HSE06@PBE gives orthorhombic Al2AgKF8 (No. 65) a calculated electronic band gap of 5.41 eV. HSE06@PBE predicts that rhombohedral NbTaAg2O6 (No. 148) has a calculated electronic band gap of 3.55 eV. Experimentally, CuSbS2 (Pnma) has a band gap of 1.4 eV (powder, diffuse reflectance). PBE+D3 gives orthorhombic CuSbS2 (No. 62) a calculated electronic band gap of 0.64 eV. In the lab, unstrained ZnS (8H, P63mc) shows a band gap of 3.83 eV. PBE gives 8H-ZnS (-1.5% biaxial strain in the (10-10) plane) a calculated electronic band gap of 2.07 eV. PBE predicts that monoclinic In2GeSiO7 (No. 8) has a calculated electronic band gap of 2.56 eV. PBE gives IrCu2Al3 (Cmmm) (+3.6% biaxial strain in the (001) plane) a calculated electronic band gap of 0.00 eV. LDA predicts that orthorhombic ordered PdGe0.5Si0.5 (No. 31) has a calculated electronic band gap of 0.00 eV. rev-vdW-DF2 predicts that hexagonal SnZnS2 (No. 187) has a calculated electronic band gap of 0.51 eV. When CuInSe0.5S1.5 (alloy, I-42d) is measured, the band gap is 1.33 eV (film, 295 K, optical transmission). PBEsol predicts that monoclinic In2Cu2S3Se (No. 5) (-1% biaxial strain in the (001) plane) (remark: doubtful: the gap is so narrow that the bands may be crossed or inverted) has a calculated electronic band gap of 0.03 eV. PBEsol gives orthorhombic MnCo5Fe6 (No. 47) a calculated electronic band gap of 0.00 eV. In experiments on unstrained NbYO4 (monoclinic fergusonite, C2/c), the band gap is 4.56 eV (powder, 300 K, diffuse reflectance). PBE predicts that tetragonal NbYO4 (No. 119) (+2% uniaxial strain along [110]) has a calculated electronic band gap of 1.90 eV. PW91 gives InBPAs (Pmm2) a calculated electronic band gap of 0.00 eV. HSE06@PBE gives monoclinic BeSnS2 (No. 8) a calculated electronic band gap of 1.97 eV. LDA gives trigonal Ga6P2AsSb3 (No. 156) (+4.5% shear strain between [0001] and [11-20]) a calculated electronic band gap of 0.00 eV. HSE06@PBE predicts that monoclinic SrBa3O2I4 (No. 8) (-3.6% uniaxial strain along [010]) has a calculated electronic band gap of 4.46 eV. In experiments on unstrained ZnO (zinc blende, F-43m), the band gap is 3.27 eV. PBEsol predicts that B3 ZnO (-3% biaxial strain in the (110) plane) has a calculated electronic band gap of 0.57 eV. HSE06@PBE predicts that tetragonal ZrHfPb2O6 (No. 123) has a calculated electronic band gap of 3.51 eV. LDA predicts that KLaTi2O6 (Amm2) has a calculated electronic band gap of 2.00 eV. PBE0@PBE gives InB2N3 (Cmc21) (-1.5% biaxial strain in the (100) plane) a calculated electronic band gap of 3.12 eV. r²SCAN+rVV10 gives rhombohedral In2AuCoLi4 (No. 160) (on the lattice of Li4CoCuIn2) a calculated electronic band gap of 0.00 eV. As measured, unstrained GaInO3 (β-Ga2O3 type, C2/m) has a band gap of 3.3 eV (approximate). r2SCAN predicts that GaInO3 (R32) (-1.5% uniaxial strain along [0001]) has a calculated electronic band gap of 2.34 eV. HSE06@PBE gives Cd2MgTe3 (I-4m2) a calculated electronic band gap of 1.98 eV. revTPSS predicts that InAlSb2 (F-43m) has a calculated electronic band gap of 0.73 eV. PBEsol predicts that a two-dimensional (2D) nanosheet of ReNbS4 (+2.4% biaxial strain in its plane) has a calculated electronic band gap of 0.91 eV.